Simulation summary

AlInSe4 (space group C2/m)
functional: r2SCAN+D3(BJ)
V/N: 24 Å³/atom

Sn2GeSe3 (space group P3m1), +1.6% biaxial strain in the (11-20) plane
functional: LDA
V/N: 25 Å³/atom

HfAgCu (space group I4mm)
functional: WC
V/N: 16 Å³/atom

TiNbVW (space group F-43m), -0.75% biaxial strain in the (001) plane
functional: r2SCAN+rVV10
V/N: 16 Å³/atom

PtAu2 (space group C2/m)
functional: PBEsol
V/N: 16 Å³/atom

CaGeN (space group P4/nmm), +1% uniaxial strain along [001]
functional: HISS
V/N: 16 Å³/atom

MoSTe (space group R3m), -1% biaxial strain in the (0001) plane
functional: r2SCAN+D3(BJ)
V/N: 21 Å³/atom

Ba2C (space group P4/nmm)
functional: r²SCAN
V/N: 48 Å³/atom

ZnGePAs (space group R3m), at 1 GPa
functional: LDA
V/N: 20 Å³/atom

BaSr3Cl4I4 (space group I4mm)
functional: LDA
V/N: 34 Å³/atom

Mg3BN3 (space group P4/mmm), +3% biaxial strain in the (001) plane
functional: TPSS
V/N: 11 Å³/atom
experiment: unstrained Mg3BN3 (P63/mmc): volume = 12.46 Å³/atom (diffraction)

W2Ru3Ag3 (space group Amm2)
functional: HSE06
V/N: 15 Å³/atom

Ti3O (space group Cmmm)
functional: r2SCAN+D3(BJ)-ATM
V/N: 13 Å³/atom
experiment: Ti3O (P-31c): volume = 13.72 Å³/atom (diffraction)

FeSi-type PtAl, +0.8% biaxial strain in the (111) plane
functional: EAM (force field)
V/N: 15 Å³/atom

NaS (space group C2/m)
functional: PET-OMAD-S (machine-learned potential)
V/N: 21 Å³/atom
experiment: NaS (R-3m): volume = 26.23 Å³/atom (diffraction)

Sn6Se2Te3S (space group C2)
functional: PBEsol
V/N: 28 Å³/atom